Simulation summary

HSE gives K₂NiPt₂Te₄ (No. 69) a calculated energy gap of 0.89 eV.
HSE gives rhombohedral chromium sesquisulfide (No. 148) a calculated energy gap of 1.32 eV. As measured, it has a band gap of 0.98 eV (powder, UV-Vis absorption).
DD-r2SCANH with spin-orbit coupling gives KMg₂P₃Zn₂ (No. 166) a calculated energy gap of 1.13 eV.
GGA-PBE gives In₂LaLiMgNi (No. 63) a calculated energy gap of 0.00 eV.